Simulation summary

LDA run on niobium disulfide (space group #164) finished: lowest optical phonon at the zone centre (negative if imaginary) = 234.9 cm⁻¹
PET-MAD-S 1.6 (machine-learned potential) run on ZnO (space group P42/mnm) finished: shear modulus (Hill average) = 34.46 GPa, Young's modulus (Hill average) = 95.42 GPa, elastic constant C11 = 157.6 GPa, elastic constant C12 = 107.4 GPa, elastic constant C13 = 127.5 GPa, elastic constant C33 = 245.5 GPa [experiment: ZnO (P63mc): shear modulus 44.2 GPa, Young's modulus 123.5 GPa (polycrystal, 298 K)]
PET-MAD-S 1.6 (machine-learned potential) run on ordered CdS₀.₅Se₀.₅ (space group #123), +2% (001) biaxial strain finished: volume = 22 Å³/atom
PBE run on vacancy-ordered double perovskite cesium hexachlorotitanate, at 4.5 GPa (remark: without LO-TO splitting) finished: highest zone-center phonon = 333 cm-1
MACE-MPA-0 (machine-learned potential) run on Sr2HfPbO6 (space group Pmm2) finished: lowest optical phonon at the zone centre (negative if imaginary) = -46.37 cm⁻¹
LDA run on orthorhombic GeS (space group Pnma) (remark: doubtful: it includes the strain energy of another functional's geometry) finished: energy relative to the rocksalt structure = 6.88 meV/atom
PBEsol run on WCu (space group #129) finished: lattice constant a = 3.177 Å, lattice constant c = 5.495 Å, density = 14.81 g/cm³, mean distance to the nearest neighbour = 2.570 Å, shortest distance from W to its first shell of neighbours = 2.624 Å, longest distance from W to its first shell of neighbours = 3.177 Å
r²SCAN run on ordered CdSe₀.₃₇₅Te₀.₆₂₅ (space group #6), ordering with Pm symmetry, 33% of pairs unlike finished: volume = 33 Å³/atom
BLYP run on Ag₂Cu₂Al (space group #160), uniaxial strain ε = +3.6% along [0001] (remark: doubtful: the k-mesh, or the interpolation on it, may be too coarse) finished: density of states within about 0.2 eV of the Fermi level = 0.297 states/eV per atom
r²SCAN+rVV10 run on ordered Ga₀.₅Al₀.₅Sb (space group #8), uniaxial strain ε = -1.6% along [001] finished: hole mass (harmonic mean over directions) = 0.181 m_e
vdW-DF run on CaV₄O₈ (space group #166) finished: theoretical band gap = 0.0 eV
PBE run on YAl4N5 (space group R-3m) finished: electron effective mass = 0.49 m_e
PBE+U run on Na₂Li₂VO₄ (space group #63) finished: magnetic moment = 0.1 μB/atom
PBE run on BiRuO₃ (space group #161), +1% (0001) biaxial strain finished: theoretical band gap = 0.0 eV
PBEsol run on NaLiY2S4 (space group P-1), P-1 order (remark: doubtful: it relaxed to a cell whose proportions differ from the given one's by over 8%) finished: volume = 21 Å³/atom
PBEsol run on MgTi₂O₄ spinel (space group #227) (remark: doubtful) finished: volume = 11 Å³/atom
PET-OMAD-S (machine-learned potential) run on Y₆ScAlN₈ (space group #12) finished: volume = 13 Å³/atom
HSE06@PBE run on ordered In₀.₇₅Al₀.₂₅N (space group #6), uniaxial strain ε = -2.25% along [010] finished: theoretical smallest direct gap = 1.167 eV
revTPSS run on tetragonal PbTiO3 (space group P4mm), +1% biaxial strain in the (001) plane finished: theoretical band gap = 1.7 eV
PET-MAD-S 1.6 (machine-learned potential) run on Ge₂BiSb₃S₈ (space group #21) finished: volume = 24 Å³/atom
PBEsol run on CoRu (space group #11), cell parameters taken from CoFe (remark: doubtful) finished: mean Fermi velocity = 2.768 10⁵ m/s
PET-OMat-S (machine-learned potential) run on YV3O6 (space group R3) finished: shear modulus (Hill average) = 53.68 GPa, Young's modulus (Hill average) = 146.0 GPa, elastic constant C11 = 269.4 GPa, elastic constant C12 = 168.8 GPa, elastic constant C13 = 121.3 GPa, elastic constant C33 = 221.1 GPa
r²SCAN run on Ca₂Sc₂CAs₂ (space group #187), uniaxial strain ε = +1.2% along [0001] (remark: without LO-TO splitting) finished: highest zone-center phonon = 383 cm-1
WC run on rock-salt ScN (space group Fm-3m), +2% biaxial strain in the (111) plane finished: theoretical band gap = 0.0 eV [experiment: unstrained ScN (Fm-3m): band gap 0.9 eV]
PBE run on RhCo₂Al₃ (space group #164) finished: density = 6.789 g/cm³, mean distance to the nearest neighbour = 2.481 Å, lattice constant a = 4.107 Å, lattice constant c = 5.052 Å, mean distance from the Co site to its 8 nearest neighbours = 2.512 Å
LDA run on Sc₂GaN₃ (space group #164) finished: elastic constant C33 = 450.2 GPa, elastic constant C44 = 105.2 GPa, Poisson's ratio (Hill average) = 0.266, longitudinal speed of sound in a polycrystal = 8.610 km/s, transverse speed of sound in a polycrystal = 4.863 km/s, elastic Debye temperature = 738.3 K
r²SCAN run on manganese disilicide (space group #140) finished: density of states within about 0.2 eV of the Fermi level = 0.503 states/eV per atom
r²SCAN run on C15 ZrMn2 (space group Fd-3m) (remark: doubtful) finished: volume = 15 Å³/atom
PET-OMAD-S (machine-learned potential) run on Mg2STe (space group P3m1), +2.4% biaxial strain in the (11-20) plane (remark: without LO-TO splitting) finished: highest zone-center phonon = 330 cm-1
PET-OMAD-S (machine-learned potential) run on Li₂AgBi (space group #123), ordering with P4/mmm symmetry, 67% of pairs unlike finished: volume = 19 Å³/atom [experiment: Li2AgBi (F-43m): volume 19.10 Å³/atom (diffraction)]
LDA run on PbSc₂ZrO₆ (space group #155) finished: theoretical band gap = 2.3 eV
GLLB-SC run on PbSiCSe (space group R3m), at 2 GPa (remark: doubtful) finished: hole mass (harmonic mean over directions) = 0.501 m_e